Q: What does LAK give for rosiaite-type O6PbSb2 ((0001) in-plane biaxial strain of -1.5%)?
A: The hole mass (harmonic mean over directions) is 0.682 m_e, the energy relative to the unstrained cell is 6.660 meV/atom and the mean in-plane stress, positive in tension is -4.445 GPa.

Q: What does GGA-PBEsol give for Zr4N2O5 (space group I4cm) (-1% biaxial strain in the (110) plane)?
A: The volume is 12 Å³/atom.

Task: estimate the GGA-PBEsol result for Bi2O9Si3 (space group P63/m, no. 176) (pressure: 2 GPa).
Answer: volume 13 Å³/atom

Q: What does GGA-PBEsol give for Pt5Co2Sn (space group I4/mmm) (on the lattice of Ni5Co2Sn)?
A: The transverse speed of sound in a polycrystal is 3.115 km/s and the elastic Debye temperature is 463.5 K.

Task: estimate the GGA-PBEsol result for AsRhTh (space group F-43m, no. 216).
Answer: Poisson's ratio (Hill average) 0.388, longitudinal speed of sound in a polycrystal 4.166 km/s, transverse speed of sound in a polycrystal 1.783 km/s and elastic Debye temperature 213.2 K

Measurements on LaNi (Cmcm) find a = 3.907, b = 10.81, c = 4.396 Å (on the paper's own axes).
Q: What does r²SCAN give for LaNi (space group Cmcm, no. 63)?
A: The density is 7.217 g/cm³, the mean distance to the nearest neighbour is 2.827 Å, the lattice constant a is 3.818 Å, the lattice constant b is 11.02 Å, the lattice constant c is 4.322 Å and the mean distance from the Ni site to its 9 nearest neighbours is 2.933 Å.

Task: estimate the r²SCAN result for FeNiPtTi (space group P4mm, no. 99).
Answer: density 10.92 g/cm³, mean distance to the nearest neighbour 2.496 Å, lattice constant a 3.207 Å, lattice constant c 5.287 Å and mean distance from the Ti site to its 14 nearest neighbours 2.804 Å

Task: estimate the GGA-PBEsol result for BaCoO6Ru (space group P-31m, no. 162).
Answer: density 5.202 g/cm³, mean distance to the nearest neighbour 1.959 Å, lattice constant a 5.108 Å, lattice constant c 11.11 Å and mean distance from the Ba site to its 6 nearest neighbours 2.665 Å

Task: estimate the HSE result for NbO6Pb2Y (space group C2/m, no. 12) ((001) in-plane biaxial strain of +0.8%).
Answer: calculated band gap 3.1 eV

Q: What does PET-MAD-S 1.6 (machine-learned potential) give for SnTi8 (space group I4/mmm, no. 139)?
A: The lowest optical phonon at the zone centre (negative if imaginary) is 120.1 cm⁻¹.

Task: estimate the PET-OMat-S (machine-learned potential) result for Cr4N3Si (space group P63/mmc, no. 194) (remark: not the ground state).
Answer: formation energy -0.4 eV/atom

Task: estimate the OFR2 result for AlNbNi2 (space group P4/mmm, no. 123).
Answer: volume 13 Å³/atom

Q: What does SevenNet-l3i5 (machine-learned potential) give for RuCo2Ni2Si10 (space group R3m) (+1.2% uniaxial strain along [0001])?
A: The volume is 13 Å³/atom.

Task: estimate the r²SCAN+rVV10 result for NiSe6Ta2 (space group C2/m, no. 12) (pressure: 0.5 GPa).
Answer: longest distance from Ni to its first shell of neighbours 2.325 Å and change in volume -1.435 %

Task: estimate the GGA-PBEsol result for Fe3Hf4Rh (space group P4/mmm, no. 123).
Answer: lowest optical phonon at the zone centre (negative if imaginary) 52.60 cm⁻¹

Q: What does HSEsol+SOC give for NaRhS2 (space group R3m, no. 160)?
A: The calculated band gap is 1.9 eV.

Experimentally, unstrained Cd2As3I (C2/c) has a volume of 26.35 Å³/atom (diffraction).
Task: estimate the r²SCAN result for Cd2As3I (space group C2/c) (+1% biaxial strain in the (010) plane).
Answer: volume 28 Å³/atom

Q: What does SOGGA give for Al2NiRu4W (space group R-3m, no. 166)?
A: The density of states within about 0.2 eV of the Fermi level is 0.708 states/eV per atom.

Q: What does GGA-PBEsol give for Au3Lu2Y (space group P4/mmm, no. 123) (remark: doubtful)?
A: The extinction coefficient at 589 nm is 2.522.

Q: What does SevenNet-l3i5 (machine-learned potential) give for ScPt6Ga (space group P4/mmm)?
A: The lowest optical phonon at the zone centre (negative if imaginary) is 66.93 cm⁻¹.

Q: What does GGA-PBEsol give for Ge2MnNiSr (space group I-4m2, no. 119) (using the SrPdMnGe2 cell parameters)?
A: The density of states within about 0.2 eV of the Fermi level is 0.576 states/eV per atom, the spin polarisation near the Fermi level is 12.81 %, the largest spin moment on one atom is 2.986 μB, the magnetocrystalline anisotropy (positive for an easy axis) is 0.025 meV/atom, the magnetocrystalline anisotropy per volume (positive for an easy axis) is 0.206 MJ/m³ and the orbital moment of the most magnetic element is 0.007 μB.

Q: What does DSH give for AlLuS4Zn (space group I-4, no. 82)?
A: The calculated smallest direct gap is 4.420 eV.

Task: estimate the r²SCAN+rVV10 result for MnMo3Se8 (space group R-3m, no. 166) (using the Cr3MnSe8 cell parameters).
Answer: density of states within about 0.4 eV of the Fermi level 0.616 states/eV per atom, spin polarisation near the Fermi level 14.24 % and largest spin moment on one atom 3.666 μB

Q: What does r²SCAN give for GaGeKO4 (space group I-4, no. 82)?
A: The mean electron effective mass is 0.44 m_e.